Computed values

* BaSrHf2O6 (Cmmm): r2SCAN meta-GGA calculated largest Eg near the Fermi energy 3.960 eV, calculated energy of the lowest unoccupied state relative to the highest occupied state 3.960 eV
* CsCl-type iron rhodium: PET-OMat-S (machine-learned potential) atomic volume 13.5 Å3/atom; vs lab value: volume = 13.41 Å³/atom (diffraction)
* Fe3Pt, (111) film, about 11 Å thick: DFT-LDA density of states within about 0.2 eV of the Fermi energy 1.448 states/eV per atom, spin polarization near the Fermi level -20.31 %, largest local magnetic moment (spin contribution) 2.646 μ_B
* BeZn2SSe2 (P3m1), (11-20) surface plane, d_slab = 5.7 Å: PBEsol+D3(BJ) E_vac − E_VBM 5.93 eV
* WMoTe4 (Cm): DFT-LDA calculated minimum vertical band gap 0.959 eV
* rock-salt MnO (Fm-3m): optB88-vdW (remark: not the ground state) E_form -1.53 eV per atom; vs lab value: formation enthalpy = -385.2 kJ/mol, or -1.996 eV/atom (powder, tabulated thermochemical value)
* Mo3WO12 (P1): DFT (PBEsol) atomic volume 13.4 Å3/atom
* Ba3Sn2RuO9 (P-3m1): DFT (PBEsol) net magnetic moment μ 0.13 μB/atom